## monoclinic Pd2Ni6GeSi3 in Pm
GGA-PBEsol results
remark: doubtful: the average over energy may be far from the value at the Fermi level itself, and can even change the other way
density of states within about 0.4 eV of the Fermi level: 0.374 states/eV per atom

## HfZrTi2Nb2N6 in P3m1
GGA-PBE results
density of states within about 0.4 eV of the Fermi level: 0.387 states/eV per atom

## cubic NiCr2O4 in Fd-3m, -0.75% uniaxial strain along [001]
GGA-PBEsol results
density of states within about 0.4 eV of the Fermi level: 0.515 states/eV per atom
spin polarisation near the Fermi level: 97.49 %
largest spin moment on one atom: 2.243 μB
energy relative to the unstrained cell: 0.146 meV/atom
uniaxial stress, positive in tension: -0.668 GPa
experiment: unstrained NiCr2O4 (Fddd): ordered moment 1.83 μB (for Ni, 2 K, neutron powder diffraction)

## tetragonal V5B2Si in I4/mcm
GGA-PBEsol results
density of states within about 0.4 eV of the Fermi level: 0.475 states/eV per atom

## TaNbN2 in P-6, +1.5% shear strain between [11-20] and [1-100]
GGA-PBEsol results
density of states within about 0.4 eV of the Fermi level: 0.128 states/eV per atom
energy relative to the unstrained cell: 1.242 meV/atom
shear stress: 2.361 GPa

## tetragonal CoNiSn4 in P4/nmm
r²SCAN results
density of states within about 0.4 eV of the Fermi level: 0.430 states/eV per atom

## orthorhombic Zr3TiN2 in Imma, Ima2 order
GGA-PBE results
density of states within about 0.4 eV of the Fermi level: 0.532 states/eV per atom
energy relative to the Amm2 order: 5.084 meV/atom

## LaBi2 in Cmce, -1% biaxial strain in the (010) plane
GGA-PBEsol results
density of states within about 0.4 eV of the Fermi level: 0.454 states/eV per atom
energy relative to the unstrained cell: 2.381 meV/atom
mean in-plane stress, positive in tension: -1.123 GPa

## tetragonal ZrCo4Al8 in I4/mmm
MS2 results
density of states within about 0.4 eV of the Fermi level: 0.538 states/eV per atom

## orthorhombic TaIrO4 in Pmn21
GGA-PBE results
density of states within about 0.4 eV of the Fermi level: 0.351 states/eV per atom

## monoclinic Ti4CoNi3Si4 in Pm, -1% biaxial strain in the (001) plane
GGA-PBE results
density of states within about 0.4 eV of the Fermi level: 0.628 states/eV per atom
energy relative to the unstrained cell: 2.708 meV/atom
mean in-plane stress, positive in tension: -3.193 GPa

## Nb4Cr4CN3 in Amm2, +2.25% shear strain between [100] and [010]
rSCAN results
density of states within about 0.4 eV of the Fermi level: 0.395 states/eV per atom
energy relative to the unstrained cell: 5.034 meV/atom
shear stress: 6.287 GPa